[GGA-PBE] B₆P (boron subphosphide) [R-3m, no. 166], under an applied pressure of 3 GPa: cell length a = 5.966 Å, unit-cell edge length c = 11.79 Å, density = 2.629 g/cc, mean nearest-neighbor separation = 1.760 Å, minimum distance from B to its nearest neighbors = 1.729 Å, longest B–X distance (X = first-shell neighbor) = 1.907 Å [observed: B6P (rhombohedral, R-3m) at ambient pressure: a = 5.992, c = 11.861 Å (ceramic, hexagonal setting, powder X-ray diffraction); B6P (boron carbide type, R-3m) at ambient pressure: density 2.599 g/cm³ (300 K, pycnometric)]
[GGA-PBEsol] Mo1 N3 Ti1 Zr1 [P3m1, no. 156]: cell length a = 3.069 Å, unit-cell edge length c = 7.556 Å, density = 7.464 g/cc, mean nearest-neighbor separation = 2.151 Å
[PBE+D3(BJ)] Au1 Bi1 Te2 [P3m1, no. 156] (remark: doubtful): cell length a = 4.459 Å
[GGA-PBE] CsCl-type AgZn, [111] axis strained uniaxially by +1%: cell length a = 3.189 Å, density = 8.875 g/cc, mean nearest-neighbor separation = 2.753 Å, minimum distance from Ag to its nearest neighbors = 2.753 Å, longest Ag–X distance (X = first-shell neighbor) = 2.785 Å, ⟨ε_⊥⟩ = -0.278 % [observed: unstrained AgZn (CsCl type, Pm-3m): a = 3.156 Å]
[GGA-PBE] B6 Dy1 Ni12 [R-3m, no. 166]: cell length a = 9.471 Å, unit-cell edge length c = 7.361 Å
[GGA-PBE] Al3 Ga4 In1 N8 [Cm, no. 8], [001] axis strained uniaxially by +3%: cell length a = 11.89 Å, b-axis length = 3.196 Å, unit-cell edge length c = 11.53 Å, density = 5.072 g/cc, mean nearest-neighbor separation = 1.955 Å, minimum distance from Al to its nearest neighbors = 1.923 Å
[GGA-PBEsol] Cu3 Ni2 [R-3m, no. 166], [0001] axis strained uniaxially by +2%: cell length a = 2.470 Å, unit-cell edge length c = 31.15 Å, density = 9.325 g/cc, mean nearest-neighbor separation = 2.470 Å, minimum distance from Cu to its nearest neighbors = 2.470 Å, longest Cu–X distance (X = first-shell neighbor) = 2.556 Å
[GGA-PBE] TlReS4 [I41/amd], at 2 GPa: cell length a = 6.469 Å, unit-cell edge length c = 16.26 Å, density = 5.063 g/cc, mean nearest-neighbor separation = 2.322 Å, minimum distance from S to its nearest neighbors = 2.147 Å, longest S–X distance (X = first-shell neighbor) = 2.147 Å
[GGA-PBE] Li2HfMoO6 [C2], -0.8% biaxial strain in the (010) plane: cell length a = 5.057 Å, b-axis length = 9.835 Å, unit-cell edge length c = 5.086 Å, density = 5.137 g/cc, mean nearest-neighbor separation = 1.959 Å, minimum distance from Hf to its nearest neighbors = 2.032 Å
[GGA-PBE] Ge2Sb2Te5 [Cm], +2% biaxial strain in the (001) plane: cell length a = 13.94 Å, b-axis length = 6.240 Å, unit-cell edge length c = 9.749 Å, density = 5.693 g/cc, mean nearest-neighbor separation = 2.848 Å, minimum distance from Sb to its nearest neighbors = 2.890 Å [observed: unstrained Ge2Sb2Te5 (trigonal, P-3m1): density 6.441 g/cm³ (X-ray density)]
[GGA-PBE] La3 Nb1 O7 [Cmcm, no. 63], under biaxial strain of +2% in the (001) plane: cell length a = 11.43 Å, b-axis length = 7.786 Å, unit-cell edge length c = 7.732 Å, density = 6.003 g/cc, mean nearest-neighbor separation = 2.185 Å, minimum distance from La to its nearest neighbors = 2.382 Å [observed: La3 Nb1 O7 (Cmcm): a = 11.167, b = 7.629, c = 7.753 Å (diffraction, on the paper's own axes)]
[GGA-PBE] InGaAlN3 [Cm], +2.4% biaxial strain in the (010) plane: cell length a = 12.52 Å, b-axis length = 3.248 Å, unit-cell edge length c = 8.043 Å, density = 5.334 g/cc, mean nearest-neighbor separation = 1.981 Å, minimum distance from Al to its nearest neighbors = 1.884 Å
[GGA-PBEsol] InGaAl2O6 [R3], +0.75% biaxial strain in the (0001) plane: cell length a = 5.045 Å, unit-cell edge length c = 13.49 Å, density = 5.602 g/cc, mean nearest-neighbor separation = 1.922 Å, minimum distance from O to its nearest neighbors = 1.876 Å, longest O–X distance (X = first-shell neighbor) = 2.136 Å
[GGA-PBEsol] w-BN [P63mc], -0.8% biaxial strain in the (11-20) plane: cell length a = 2.528 Å, unit-cell edge length c = 4.172 Å, density = 3.551 g/cc, mean nearest-neighbor separation = 1.549 Å, minimum distance from N to its nearest neighbors = 1.549 Å, longest N–X distance (X = first-shell neighbor) = 1.562 Å [observed: unstrained BN (w-BN, P63mc): a = 2.55, c = 4.213 Å (298 K, X-ray structural analysis); unstrained BN (wurtzite, P63mc): density 3.48 g/cm³ (300 K)]
[GGA-PBEsol] Al2 Cu3 Ni2 [R3m, no. 160], under biaxial strain of -3% in the (0001) plane: cell length a = 2.549 Å, unit-cell edge length c = 42.62 Å, density = 7.520 g/cc, mean nearest-neighbor separation = 2.468 Å, minimum distance from Al to its nearest neighbors = 2.433 Å, longest Al–X distance (X = first-shell neighbor) = 2.570 Å
[GGA-PBE] Cr2 Fe2 Si5 Zr2 [Ibam, no. 72]: cell length a = 7.583 Å, b-axis length = 15.88 Å, unit-cell edge length c = 4.965 Å
[r²SCAN] CaNb2O6 [P42/mnm], -3.6% biaxial strain in the (001) plane: cell length a = 4.697 Å, unit-cell edge length c = 9.819 Å, density = 4.935 g/cc, mean nearest-neighbor separation = 1.973 Å, minimum distance from Nb to its nearest neighbors = 1.938 Å, longest Nb–X distance (X = first-shell neighbor) = 2.005 Å [observed: unstrained CaNb2O6 (Pbcn): density 4.72 g/cm³]
[GGA-PBEsol] HfGeO₄ (hafnium germanate) [P-42₁m, no. 113], under biaxial strain of -1.2% in the (001) plane: cell length a = 4.559 Å, unit-cell edge length c = 6.180 Å, density = 8.148 g/cc, mean nearest-neighbor separation = 1.926 Å, minimum distance from Hf to its nearest neighbors = 2.027 Å, longest Hf–X distance (X = first-shell neighbor) = 2.086 Å
[PBE+U] Li1 Mn3 O6 [Cm, no. 8]: cell length a = 13.91 Å, b-axis length = 2.905 Å, unit-cell edge length c = 5.010 Å, cell angle beta (conventional cell) = 90.40 degrees
[GGA-PBEsol] ZnSnO₃ (zinc metastannate) [R32, no. 155], under an applied pressure of 15 GPa: cell length a = 5.172 Å, unit-cell edge length c = 13.74 Å, density = 7.264 g/cc, mean nearest-neighbor separation = 1.987 Å, minimum distance from Sn to its nearest neighbors = 2.002 Å, longest Sn–X distance (X = first-shell neighbor) = 2.107 Å
[GGA-PBEsol] Li4 P4 Si1 Sn1 [Amm2, no. 38], under an applied pressure of 12 GPa: cell length a = 9.658 Å, b-axis length = 3.044 Å, unit-cell edge length c = 10.24 Å, density = 3.292 g/cc, mean nearest-neighbor separation = 2.293 Å, minimum distance from Li to its nearest neighbors = 2.251 Å
[GGA-PBE] C1 Hf1 N1 W1 [R3m, no. 160]: cell length a = 3.168 Å, unit-cell edge length c = 15.50 Å, density = 14.36 g/cc, mean nearest-neighbor separation = 2.208 Å, minimum distance from Hf to its nearest neighbors = 2.246 Å, longest Hf–X distance (X = first-shell neighbor) = 2.282 Å
[GGA-PBE] Cu3 Ni3 Sn2 [Pmm2, no. 25], under biaxial strain of -1% in the (001) plane: cell length a = 4.265 Å, b-axis length = 5.375 Å, unit-cell edge length c = 4.746 Å, density = 9.220 g/cc, mean nearest-neighbor separation = 2.602 Å, minimum distance from Cu to its nearest neighbors = 2.549 Å
[GGA-PBE] Al2 Ga1 N3 [P-3m1, no. 164], under biaxial strain of +2.4% in the (0001) plane: cell length a = 2.999 Å, unit-cell edge length c = 14.29 Å, density = 4.945 g/cc, mean nearest-neighbor separation = 2.094 Å, minimum distance from N to its nearest neighbors = 2.076 Å, longest N–X distance (X = first-shell neighbor) = 2.139 Å